Calculated properties

- CuGaBr4 [P2/m]: r²SCAN+D3(BJ) atomic volume 24.7 Å³/atom
- orthorhombic ZrTaTi<sub>2</sub>Si<sub>4</sub> [Pmm2], P = 9 GPa: PBEsol cell length a 3.583 angstrom, unit-cell parameter b 7.483 angstrom, unit-cell parameter c 4.329 angstrom, density ρ 6.871 g/cc, mean nearest-neighbor separation 2.559 angstrom, minimum first-shell distance around Ta 2.646 angstrom
- AuBiSeTe [R3m]: PBE+D3(BJ) ΔE<sub>f</sub> -0.01 eV per atom
- rhombohedral InGaO<sub>3</sub> [R3c], +1.6% [11-20] uniaxial strain: r2SCAN (remark: without LO-TO splitting) highest-frequency Γ mode without LO–TO splitting 651 cm-1
- Ruddlesden-Popper SrGd<sub>2</sub>Al<sub>2</sub>O<sub>7</sub>: PBE+U total magnetic moment per atom 1.17 μB per atom
- rhombohedral LaSbSc<sub>2</sub>O<sub>6</sub> [R32]: mBJ direction-averaged hole mass m<sub>h</sub> (harmonic mean) 1.624 m₀
- cubic Li<sub>2</sub>AuSb [F-43m]: MACE-MPA-0 (machine-learned potential) ΔE<sub>f</sub> -0.53 eV per atom
- hexagonal ordered Sn<sub>0.5</sub>Si<sub>0.5</sub>C [P6<sub>3</sub>mc], under +3% shear between [1-100] and [0001]: LDA calculated band gap 1.07 eV
- cubic Cu [Fm-3m], P = 6 GPa: LDA atomic volume 10.6 Å³/atom [expt.: Cu (Fm-3m) at ambient pressure: volume = 11.58 Å³/atom (diffraction)]
- Ga3AlAs4 [Amm2]: r2SCAN calculated E<sub>g</sub>^dir 0.837 eV [expt.: Ga0.75Al0.25As (alloy, F-43m): band gap = 1.81 eV (film, 300 K, direct, reflectivity)]
- rhombohedral InGaSe<sub>2</sub>Te [R3m]: LDA (remark: doubtful: it includes the strain energy of another functional's geometry) ΔE<sub>f</sub> -0.36 eV per atom
- tetragonal TaP [I4<sub>1</sub>md]: LDA (remark: without LO-TO splitting) highest-frequency Γ mode without LO–TO splitting 415 cm-1 [expt.: highest zone-centre phonon = 410.9 cm⁻¹ (non-centrosymmetric body-centred tetragonal (NbAs type), single crystal, 300 K, polarized micro-Raman)]
- cubic TiWCo<sub>4</sub> [F-43m], -3% [110] uniaxial strain: PBE N(E) within ~0.2 eV of E<sub>F</sub> 1.577 states/eV per atom, DOS spin polarization near E<sub>F</sub> -18.37 %, largest atomic spin magnetic moment 0.512 Bohr magnetons, strain-induced change in total energy 11.58 meV/atom, uniaxial stress (+ tensile, − compressive) -10.08 GPa
- trigonal HfSnS<sub>4</sub> [P3m1], under +1.5% shear between [1-100] and [11-20]: r²SCAN+D3(BJ) strain-induced change in total energy 0.921 meV/atom, shear stress σ<sub>s</sub> 0.844 GPa
- monoclinic SbAlN<sub>2</sub> [Cm]: PBEsol calculated band gap 1.09 eV
- Li2Ag4O3 [P-3m1], at 6 GPa: rSCAN N(E) within ~0.2 eV of E<sub>F</sub> 0.433 states/eV per atom
- WO3 [P4/nmm]: PBE atomic volume 14.3 Å³/atom [expt.: volume = 13.83 Å³/atom (diffraction)]
- K3Sb2Cl9 [P321], +3% biaxial strain in the (0001) plane: mBJ direction-averaged hole mass m<sub>h</sub> (harmonic mean) 0.874 m₀
- orthorhombic GdPd [Cmcm]: LAK total magnetic moment per atom 3.77 μB per atom
- trigonal MgGeN<sub>2</sub> [P3m1]: mBJ electron effective mass 0.22 m₀
- rhombohedral VS<sub>2</sub> [R-3m]: rev-vdW-DF2 atomic volume 17.1 Å³/atom
- cubic ordered Al<sub>0.75</sub>In<sub>0.25</sub>P [P-43m], ε<sub>biax</sub> = +1% in the (001) plane, all other strains zero: GLLB-SC electron effective mass 0.37 m₀
- RuNbO4 [Cmmm], +2.4% biaxial strain in the (001) plane, other dimensions held: r2SCAN total magnetic moment per atom 0.21 μB per atom
- tetragonal ordered Mg<sub>0.5</sub>Zn<sub>0.5</sub>O [P-4m2], biaxially strained by -2.4% in the (110) plane: GW (G0W0 from PBE) calculated E<sub>g</sub>^dir 3.574 eV [expt.: Mg0.5Zn0.5O (alloy, P63mc): band gap = 4.5 eV (film)]